First-principles data

Task: estimate the DFT-r2SCAN result for ordered AlAs0.8Sb0.2 in I-4 (ε_[001] = +1.5%, uniaxial).
Answer: volume 24.2 Å³ per atom

Q: What does BEEF-vdW give for V4Cr intermetallic in R-3m (ε_[0001] = -3%, uniaxial)?
A: The volume is 13.0 Å³ per atom.

Q: What does PET-OMAD-S (machine-learned potential) give for zinc-blende GaSb in F-43m (-2.4% biaxial strain in the (001) plane)?
A: The volume is 27.8 Å³ per atom.

Q: What does DFT-r2SCAN give for barium hexafluorostannate in Fm-3m?
A: The volume is 23.7 Å³ per atom.

Q: What does SevenNet-0 (machine-learned potential) give for SrCd2As2 in P-3m1 (-0.8% uniaxial strain along [0001])?
A: The volume is 26.6 Å³ per atom.

Q: What does DFT-HSE06 give for chalcopyrite silver aluminium diselenide in I-42d (ε_[110] = +1.6%, uniaxial)?
A: The volume is 24.8 Å³ per atom.
Measurements on unstrained AgAlSe2 (I-42d) find a volume of 23.83 Å³/atom (diffraction).

Task: estimate the DFT-PBEsol result for NiCo3Si8 (nickel cobalt silicide) in Cmmm (-1.6% equibiaxial strain in (001)).
Answer: volume 12.3 Å³ per atom

Task: estimate the PET-MAD-S 1.6+D3(BJ) (machine-learned potential) result for cubic potassium cadmium trifluoride in Pm-3m.
Answer: volume 16.6 Å³ per atom
In experiments on KCdF3 (Pnma), the volume is 16.13 Å³/atom (diffraction).

Task: estimate the GFN1-xTB (tight binding) result for HfSi3C4 in Amm2.
Answer: volume 12.5 Å³ per atom

Q: What does DFT-r2SCAN give for ordered InAs0.5Sb0.5 in P4/nmm (initialized in the P4/nmm phase)?
A: The volume is 26.9 Å³ per atom.

Task: estimate the DFT-PBEsol result for VPd6In intermetallic in P4/mmm (pressurized to 2.5 GPa).
Answer: volume 14.6 Å³ per atom

Q: What does SevenNet-0 (machine-learned potential) give for Pb2CdSnS4 (lead cadmium tin sulfide) in Pmm2?
A: The volume is 24.9 Å³ per atom.

Task: estimate the DFT-r2SCAN result for Li7NbO6 (lithium niobium oxide) in R3.
Answer: volume 9.1 Å³ per atom

Task: estimate the r2SCAN+D3(BJ) result for C10F8 in P21/c.
Answer: volume 12.0 Å³ per atom
Experiment gives it a volume of 11.76 Å³/atom (100 K, diffraction).

Q: What does PET-OMat-S (machine-learned potential) give for Ti3Mo3C4 (titanium molybdenum carbide) in P3m1?
A: The volume is 12.3 Å³ per atom.

Q: What does DFT-r2SCAN give for HfCoNiSi2 in Cccm?
A: The volume is 13.2 Å³ per atom.